Calculated properties

DD-RSH-CAM run on Ga2Ge2O7 (space group P21/c, no. 14), In-for-Ge substitution (InGe), substituted fraction x = 1/8 finished: calculated maximum gap around the Fermi energy = 5.470 eV, calculated E_LUMO − E_HOMO = 5.470 eV, net magnetic moment of the simulation cell (spin only) = 1 μ_B, maximum atom-resolved spin moment = 0.855 μ_B
WC run on LaYO3 (space group P-6m2, no. 187) finished: calculated maximum gap around the Fermi energy = 1.632 eV, calculated E_LUMO − E_HOMO = 1.632 eV
DD-r2SCANH run on chalcopyrite CuBSe2 (space group I-42d, no. 122) finished: calculated maximum gap around the Fermi energy = 2.419 eV, calculated E_LUMO − E_HOMO = 2.419 eV
DFT-PBEsol run on ordered Ge0.5Si2.5N4 (space group I-4, no. 82), neutral native N interstitial (N_{i}), simulation box of 28 atoms (remark: doubtful) finished: calculated maximum gap around the Fermi energy = 1.601 eV
hybrid DFT (HSE06) run on KCdSbCl6 (space group P312, no. 149), neutral native K interstitial (K_{i}), simulation box of 27 atoms (remark: doubtful: two programs disagree under PBEsol) finished: calculated maximum gap around the Fermi energy = 2.649 eV, calculated E_LUMO − E_HOMO = 1.657 eV, net magnetic moment of the simulation cell (spin only) = 1 μ_B, maximum atom-resolved spin moment = 0.485 μ_B
DFT-PBEsol run on CsLuTe2 (space group R-3m, no. 166), neutral Cs vacancy (VCs), simulation box of 28 atoms finished: calculated maximum gap around the Fermi energy = 1.228 eV, calculated E_LUMO − E_HOMO = 0.000 eV
r2SCAN+rVV10 run on Ba3SSe2 (space group C2/c, no. 15), As-for-S substitution (AsS), substituted fraction x = 1/6 finished: calculated maximum gap around the Fermi energy = 1.162 eV, calculated E_LUMO − E_HOMO = 0.410 eV
vdW-DF2 run on MgP2 (space group Pna21), Se substituting for P (site 2 of 2), 1 in 16 finished: calculated maximum gap around the Fermi energy = 0.753 eV, calculated E_LUMO − E_HOMO = 0.000 eV
M06-2X run on Cd6S5Se (space group P-4m2, no. 115), Hg-for-Cd substitution (HgCd) (site 1 of 3), substituted fraction x = 1/12 finished: calculated maximum gap around the Fermi energy = 3.985 eV, calculated E_LUMO − E_HOMO = 3.985 eV
DD-RSH-CAM run on chalcopyrite CuBS2, Ni-for-B substitution (NiB), substituted fraction x = 1/10 (remark: doubtful: the moment doesn't fit the electron count, so bands are partly filled on this k-mesh) finished: calculated maximum gap around the Fermi energy = 2.307 eV, calculated E_LUMO − E_HOMO = 0.000 eV, net magnetic moment of the simulation cell (spin only) = 2.75 μ_B, maximum atom-resolved spin moment = 1.754 μ_B; vs observed: undoped CuBS2 (I-42d): band gap = 3.61 eV (powder, UV-Vis diffuse reflectance)
hybrid DFT (HSE06) run on SrZnO2 (space group Pna21), H substituting for O (site 1 of 2), 1 in 16 (remark: doubtful: the cells may differ in a second way, such as a distortion that only some of them made, so their differences needn't come from the stated change) finished: calculated maximum gap around the Fermi energy = 3.248 eV; vs observed: SrZnO2 (Pnma): band gap = 3.95 eV (nanostructure, optical absorption edge)
hybrid DFT (HSE06) run on Mg3ZnSi2O8 (space group P-3m1), In substituting for Si, 1 in 6 finished: calculated maximum gap around the Fermi energy = 4.795 eV, calculated E_LUMO − E_HOMO = 0.492 eV, net magnetic moment of the simulation cell (spin only) = 1 μ_B, maximum atom-resolved spin moment = 0.243 μ_B
DD-r2SCANH run on GaAlTeS (space group P3m1, no. 156) finished: calculated maximum gap around the Fermi energy = 2.053 eV, calculated E_LUMO − E_HOMO = 2.053 eV
HSEsol run on MgHgZn2S4 (space group I-42m, no. 121) finished: calculated maximum gap around the Fermi energy = 2.653 eV, calculated E_LUMO − E_HOMO = 2.653 eV
HSEsol run on CdZrF6 (space group Fm-3m, no. 225), neutral Cd on the Zr site (CdZr), simulation box of 32 atoms finished: calculated maximum gap around the Fermi energy = 5.698 eV, calculated E_LUMO − E_HOMO = 0.806 eV, net magnetic moment of the simulation cell (spin only) = 2 μ_B, maximum atom-resolved spin moment = 0.361 μ_B
DD-RSH-CAM run on wurtzite CdSe, Ti-for-Cd substitution (TiCd), 12.5% Ti-doped (remark: doubtful) finished: calculated maximum gap around the Fermi energy = 1.203 eV, calculated E_LUMO − E_HOMO = 1.203 eV; vs observed: undoped CdSe (P63mc): band gap = 1.74 eV (300 K)